Computed values

Formula  Space group  Case  measured  Method  Atomic volume [Å³/atom]
B2 CoAl  Pm-3m  +1% uniaxial strain along [111]  -  PBE  12
trigonal In₃Ga₂AlP₆  P3m1, #156  -2.4% biaxial strain in the (0001) plane  -  GFN1-xTB (tight binding)  23
orthorhombic CoB  Pnma, #62  -  volume = 7.86 Å³/atom (diffraction)  PET-MAD-S 1.6 (machine-learned potential)  8
rhombohedral Hf₃Nb₂C₅  R3̄m, #166  at 5 GPa  -  PBEsol  11
orthorhombic ordered AlP₀.₅Sb₀.₅  Ima2, #46  -  -  SevenNet-0 (machine-learned potential)  25
MoSi2-type Cr₂Al  -  +1% uniaxial strain along [110]  -  RPBE  13
orthorhombic PtGe  -  +0.5% biaxial strain in the (001) plane  unstrained PtGe (Pnma): volume = 16.14 Å³/atom (diffraction)  SevenNet-0 (machine-learned potential)  17
trigonal SrCdZnAs₂  P3m1, #156  -  -  SevenNet-l3i5 (machine-learned potential)  25
GaAlAsSb  Pmm2  -2% uniaxial strain along [100]  -  PBE  27
orthorhombic ordered Ge₀.₄Si₀.₆  Imm2, #44  +1% uniaxial strain along [001]  -  PET-OMat-S (machine-learned potential)  22
monoclinic ordered W₀.₆Mo₀.₄  C2/m, #12  -1% biaxial strain in the (010) plane  -  EAM (force field)  16
MgCu2  Fd-3m  -  volume = 14.42 Å³/atom (diffraction)  vdW-DF  15
monoclinic Pd₃PtGe₂Si₂  Pm, #6  +0.5% uniaxial strain along [100]  -  SevenNet-0 (machine-learned potential)  16
monoclinic Y₄PO₄I  C2/m, #12  -  -  r2SCAN  18
monoclinic Li₄TiCO₆  C2, #5  -  -  r2SCAN  10
cubic Ga₄N  Pm3̄m, #221  -  -  r2SCAN  16